Computed values

r²SCAN predicts that Nb₂Fe₃Ga (space group P6₃/mmc) has a magnetic moment of 0.00 μ_B/atom.

GGA-PBE predicts that Be₂MnN₂ (space group C2/c) has a calculated density of 4.08 g/cm^3, an energy relative to the most stable decomposition products of 253 meV per atom and an energy of cohesion of 4.93 eV per atom.

r²SCAN gives ordered Na₀.₂₅Li₀.₇₅Cl (space group Pm3̄m) a r2SCAN high-frequency relative permittivity of 2.68.

GGA-PBE predicts that PuPdSn (space group P6̄2m) has a largest site-resolved magnetic moment of 5.06 μB, a magnetisation μ_0M of 0.00 T, a modulus of the electron spin polarization P(E_F) of 0.0 % and an E(lowest non-FM order) − E(FM) of -2 meV per magnetic atom.

r²SCAN predicts that Cr₂H₂F₃ (space group C2/c) has a largest site-resolved magnetic moment of 2.56 μB, a magnetisation μ_0M of 0.00 T, a modulus of the electron spin polarization P(E_F) of 0.0 % and an E(lowest non-FM order) − E(FM) of -42 meV per magnetic atom.

r²SCAN+D4 predicts that Li₃MoBr₆ (space group R3m) has a calculated minimum direct band gap of 2.43 eV.

GGA-PBE predicts that CeRu3B2 (space group P6/mmm) has an enthalpy of formation of -0.49 eV per atom.

r²SCAN+rVV10 gives CdVI₄ (space group Cm) (remark: the magnetic order is undecided) a largest site-resolved magnetic moment of 2.67 μB, a magnetisation μ_0M of 0.14 T and an E(lowest non-FM order) − E(FM) of 0.0 meV per magnetic atom.

r²SCAN+rVV10 predicts that Sb (space group Pm-3m) has a magnetic moment of 0.00 μ_B/atom.

r²SCAN gives EuMnO₂ (space group P4/mmm) an enthalpy of formation of -2.53 eV per atom.

r²SCAN+rVV10 predicts that RbTbSe₂ (space group R3̄m) has a calculated density of 5.50 g/cm^3 and an energy relative to the most stable decomposition products of -191 meV per atom.

r²SCAN predicts that AgCrTiS₄ (space group Imma) has a calculated density of 4.14 g/cm^3, an energy relative to the most stable decomposition products of 4 meV per atom and an energy of cohesion of 4.33 eV per atom.

r²SCAN predicts that Ta2W (space group I4/mmm) (no spin) has an enthalpy of formation of -0.08 eV per atom.

r²SCAN gives AuSn₂P₂ (space group R3̄m) a V/N of 22.8 A^3/atom.

r²SCAN gives K2NaCuH6 (space group I4/mmm) a calculated density of 2.00 g/cm^3, an energy relative to the most stable decomposition products of 96 meV per atom and an energy of cohesion of 2.17 eV per atom.

r²SCAN+U gives TlCoF₆ (space group P1̄) a calculated density of 5.80 g/cm^3 and an energy relative to the most stable decomposition products of 22 meV per atom.

GGA-PBE predicts that Cr3Si-type V₃Pt has a magnetic moment of 0.00 μ_B/atom.

r²SCAN gives CsCr₃As₃ (space group P2₁/m) (spin polarization neglected) a calculated density of 5.11 g/cm^3, an energy of cohesion of 3.01 eV per atom and a D(E_F) of 0.28 per eV per atom.

HSE predicts that RbNaCdSe₂ (space group I4̄m2) has a calculated VBM–CBM gap of 2.03 eV.

G0W0 with the Bethe-Salpeter equation (from r²SCAN) gives LiBO₂ (space group Pna2₁) (remark: estimated for the indirect exciton, with the direct one at 10.59 eV) a calculated optical band gap (G0W0-BSE) of 10.19 eV. In experiments on LiBO2 (P21/c), the optical gap is 7.56 eV (vacuum-UV transmission cutoff).

r²SCAN+U predicts that LiNiF4 (space group P1) has an enthalpy of formation of -2.31 eV per atom.

r²SCAN gives Ca₂EuO₃ (space group P3̄m1) an enthalpy of formation of -3.13 eV per atom.

r²SCAN+rVV10 predicts that HgCdAsBr (space group Pmma) has an enthalpy of formation of -0.42 eV per atom.

r²SCAN+U gives Cs₂LiFeF₆ (space group P4/mmm) a V/N of 16.4 A^3/atom.

r²SCAN+U gives ZnCo₄O₅ (space group I4̄) an enthalpy of formation of -1.32 eV per atom.

r²SCAN+U+rVV10 gives CoSc₇I₁₂ (space group R3̄) a calculated density of 4.87 g/cm^3 and an energy relative to the most stable decomposition products of -17 meV per atom.

r²SCAN+rVV10 predicts that CdS₂O₇ (space group C2/c) has a V/N of 14.8 A^3/atom.

HSE gives monoclinic Li₃InCl₆ a calculated VBM–CBM gap of 4.89 eV.

r²SCAN+U+rVV10 gives Fe₃Br₅F₂ (space group C2/m) an enthalpy of formation of -1.26 eV per atom.

r²SCAN+U gives Cs₄Fe₃I₅O₂₄ (space group P2/m) a calculated density of 5.31 g/cm^3, an energy relative to the most stable decomposition products of 55 meV per atom and a D(E_F) of 0.06 per eV per atom.

vdW-DF-cx predicts that PbSbO₂I (space group Cmcm) has a calculated VBM–CBM gap of 1.70 eV. When PbSbO2I (alloy, I4/mmm) is measured, the band gap is 2.48 eV (UV/Vis diffuse reflectance).

r²SCAN+rVV10 gives RbFeTe₂ (space group F222) a calculated VBM–CBM gap of 0.71 eV.